* tetragonal CuVSb (space group P4/nmm, no. 129): DFT (r2SCAN) V 3d PDOS at EF (states/eV/V atom) 0.94, Cu 3d PDOS at EF (states/eV/Cu atom) 0.22, Sb 5s PDOS at EF (states/eV/Sb atom) 0.060, Sb 5p PDOS at EF (states/eV/Sb atom) 0.44
* tetragonal AlHf₄P (space group P4/mcc, no. 124): DFT (r2SCAN) ε1 at 633 nm 3.6, imaginary part of the relative permittivity at 633 nm 20
* orthorhombic Rb₂CsOCl (space group Amm2, no. 38): r2SCAN+rVV10 electron effective mass mn* (density of states) 0.42 m_e, NC (300 K) 6.9e+18 per cm³, energy separation to the next conduction band 1.26 eV, hole effective mass 1.3 m_e, valence band DOS mass 6.4 m_e, Nv at 300 K 4.1e+20 per cm³
* CoIr4Ga5 (space group P4/mmm): DFT (r2SCAN) g(EF) 0.19 per eV per atom
* tetragonal AuRhCa₂N (space group P4/mmm, no. 123): DFT (r2SCAN) formation enthalpy -0.81 eV atom⁻¹
* tetragonal Sr₈P₅Br (space group I4̄, no. 82): hybrid DFT (HSE06) calculated direct band gap 2.24 eV, calculated E_gap with SO coupling 2.22 eV
* CrB2O4 (space group C2/c): r2SCAN+U (remark: elastically unstable) elastic modulus c44 105 GPa, elastic modulus c55 111 GPa, elastic modulus c66 -68.0 GPa, elastic modulus c15 -62.0 GPa, elastic modulus c25 1.6 GPa, elastic modulus c35 -52.1 GPa
* rhombohedral Rb₂ZrI₆O₁₈ (space group R3̄, no. 148): DFT (r2SCAN) first-neighbor distance r(I–O) 1.80 Å, first-neighbor distance r(Zr–O) 2.08 Å, first-neighbor distance r(Rb–O) 3.01 Å
* tetragonal Ag₂Pd (space group I4/mmm, no. 139): DFT (r2SCAN) Drude plasma energy ħΩ_p 7.28 eV, Fermi-surface rms average of vF 9.77 ×10⁵ m/s, product of resistivity and mean free path 9.70 ×10⁻¹⁶ Ω m², minimum plasma frequency 7.24 eV, largest intraband plasma frequency 7.30 eV, ρ0λ along the best axis 9.04 ×10⁻¹⁶ Ω m²
* cubic GaAuZr₆ (space group Pm3̄, no. 200): DFT (r2SCAN) volume per atom 20.7 Å³/atom
* hexagonal Zr₅GeSb₃ (space group P6₃/mcm, no. 193): DFT (r2SCAN) number of 5s electrons per antimony atom in filled states 1.5, band center ε_5s − EF of occupied Sb states -10.57 eV, number of 5p electrons per antimony atom in filled states 3.5, band center ε_5p − EF of occupied Sb states -4.01 eV
* LiAlSi2O6 (space group C2/c): DFT (r2SCAN) linear pressure coefficient of Eg 52.8 meV/GPa, calculated slope of Eg versus the natural logarithm of volume -7.70 eV, calculated direct-gap volume deformation potential aV -8.17 eV, bulk modulus of elasticity 146 GPa [experiment: bulk modulus 145 GPa (resonant ultrasound spectroscopy)]
* tetragonal Zn₅PtNi₂Mg₂ (space group P4/mbm, no. 127): DFT (r2SCAN) ρ × λ (worst axis) 18.1 ×10⁻¹⁶ Ω m²
* SrLaIr4 (space group F-43m): DFT (r2SCAN) Ir magnetic moment 0.07 μ_B
* monoclinic TiPuF₇ (space group P2₁, no. 4): r2SCAN+U number of 6d electrons per plutonium atom in filled states 0.9, centre of gravity of the occupied Pu 6d states with respect to the top of the valence band -6.17 eV, number of 5f electrons per plutonium atom in filled states 5.1, centre of gravity of the occupied Pu 5f states with respect to the top of the valence band -0.60 eV, number of 3d electrons per titanium atom in filled states 1.7, centre of gravity of the occupied Ti 3d states with respect to the top of the valence band -6.84 eV
* tetragonal SnCs₂IBr₃ (space group I4mm, no. 107): r2SCAN+rVV10 first-neighbor distance r(Sn–Br) 2.88 Å, first-neighbor distance r(Sn–I) 3.22 Å, first-neighbor distance r(Cs–Br) 3.65 Å, first-neighbor distance r(Cs–I) 3.70 Å